DFT-HSE06 run on Si2GeSn in #115 finished: computed E_gap = 0.80 eV
DFT-r2SCAN run on Ag3TiRh4 in #123 finished: lowest zone-center optical phonon frequency (negative if imaginary) = 89.48 cm^-1
DFT-PBEsol run on CaAl2S4 in #97 finished: elastic stiffness c33 = 147.0 GPa, elastic stiffness c44 = 26.47 GPa, Hill-averaged Poisson ratio = 0.254, speed of sound (longitudinal, polycrystalline) = 5.613 km s⁻¹, polycrystalline transverse sound velocity = 3.224 km s⁻¹, θD^el = 385.3 K
DFT-PBEsol run on SbAsP6 in #146 finished: V/N = 20.6 Å³/atom
DFT-HSE06 run on Cd2SeS in #156, superlattice with a 1 + 1 repeat finished: computed E_gap = 1.72 eV
DFT-PBEsol run on In5P2N2Sb in #8 finished: electronic DOS in a window of about ±0.4 eV centered on the Fermi energy = 0.129 states/eV per atom
DFT-PBEsol run on YCoZnAl2 in #107 finished: V/N = 16.9 Å³/atom
GW (G₀W₀@HSE06) run on Ca3S2Se in #71 finished: computed minimum direct band gap = 4.695 eV
MACE-MPA-0 (machine-learned potential) run on Ag2HgSiTe2Se2 in #7 finished: formation energy per atom = -0.21 eV/atom
DFT-r2SCAN run on Hf2Ti2In in #71 finished: computed E_gap = 0.00 eV
DFT-HSE06 run on PbCl2F in I4/mmm finished: computed E_gap = 1.62 eV
DFT-HSE06 run on Pd3Al in #221 (remark: without LO-TO splitting) finished: top zone-centre optical mode = 229 cm^-1
PET-OMat-S (machine-learned potential) run on VMoN in #157 finished: formation energy per atom = -0.69 eV/atom
DFT-r2SCAN run on Sc3CoAl3Ge2 in #189, (10-10) biaxial strain, ε = +1% finished: V/N = 17.0 Å³/atom
r²SCAN+rVV10 run on W3Se2Te4 in P-6m2, -2.4% uniaxial strain along [0001], other dimensions held finished: computed E_gap = 0.45 eV
DFT-r2SCAN run on Ca3NF3 in #11 (remark: without LO-TO splitting) finished: top zone-centre optical mode = 510 cm^-1
DFT-r2SCAN run on Zr3VRu4 in #229 finished: V/N = 16.5 Å³/atom
DFT-HSE06 run on Ca4In in #87 (remark: without LO-TO splitting) finished: top zone-centre optical mode = 167 cm^-1
rVV10 run on FePdPt2 in #123 finished: net magnetic moment μ = 1.07 μB per atom
DFT (LDA) run on HgCu2SiS2Se2 in #42 finished: V/N = 19.7 Å³/atom
EAM (force field) run on Ru finished: V/N = 13.6 Å³/atom; vs observed: volume 13.57 Å³/atom (diffraction)
DFT-r2SCAN run on Zn5STe4 in #44 finished: length of lattice vector a = 4.227 angstrom, lattice parameter b = 21.16 angstrom, lattice constant c = 5.941 angstrom, calculated density = 5.433 g/cc, avg. NN distance rNN = 2.526 angstrom
DFT-PBEsol run on YScRuAg in P4mm finished: θD^el = 292.7 K
DFT-HSE06 run on SnGeSi6 in #25, P = 1 GPa finished: V/N = 21.8 Å³/atom
DFT-r2SCAN run on GaAlP2 in #115 finished: length of lattice vector a = 3.864 angstrom, lattice constant c = 5.457 angstrom, calculated density = 3.233 g/cc, avg. NN distance rNN = 2.365 angstrom, d_min(Ga–first shell) = 2.367 angstrom, longest Ga–X distance (X = first-shell neighbor) = 2.367 angstrom
DFT-HSE06 run on Mg2GaSi in #38, uniaxial ε_[100] = -2.25%, ε⊥ = 0 finished: electronic DOS in a window of about ±0.2 eV centered on the Fermi energy = 0.151 states/eV per atom, mean Fermi speed = 10.69 10⁵ m/s, E_strain = 4.397 meV atom⁻¹, longitudinal stress in uniaxial tension (+) or compression (−) = -3.333 GPa
DFT-HSE06 run on Al5Y in #123 finished: lowest zone-center optical phonon frequency (negative if imaginary) = 116.7 cm^-1
BLYP run on Hf2AlN in #166 finished: V/N = 16.4 Å³/atom
DFT-PBEsol run on chalcopyrite CdSnAs2, ε_biax = +1.6% in the (110) plane, all other strains zero finished: lowest zone-center optical phonon frequency (negative if imaginary) = 43.96 cm^-1
DFT-r2SCAN run on SrNiSi in #129, ε_biax = +1% in the (001) plane, all other strains zero finished: computed E_gap = 0.00 eV
DFT-PBEsol run on YAl2S3 in #164 finished: calculated density = 3.788 g/cc, avg. NN distance rNN = 2.539 angstrom, length of lattice vector a = 3.521 angstrom, lattice constant c = 9.761 angstrom, mean distance d_avg of the 6 nearest atoms from the Al site = 2.502 angstrom
DFT-r2SCAN run on CsAg2Bi in #59, at the lattice parameters of CsNa2Bi finished: electronic DOS in a window of about ±0.4 eV centered on the Fermi energy = 0.161 states/eV per atom, maximum zone-centre phonon frequency ω_max of the modelled cell = 121.5 cm^-1